First-principles data

formula, space group, case, measured, theory, remark, result
trigonal AuNiPdSn, No. 156, -, -, GGA-PBEsol, -, cell volume per atom 17.7 Å3/atom
β-CrPO4, Cmcm, -3% biaxial strain in the (001) plane, unstrained CrPO4 (Imma): volume = 11.74 Å³/atom (diffraction), MACE-MPA-0 (machine-learned potential), not the ground state, cell volume per atom 10.4 Å3/atom
tetragonal In₂PSb, No. 115, -, -, PBE+D4, -, B0 51 GPa
orthorhombic PbGe₇, No. 25, -, -, PET-MAD-S 1.6 (machine-learned potential), -, B0 55 GPa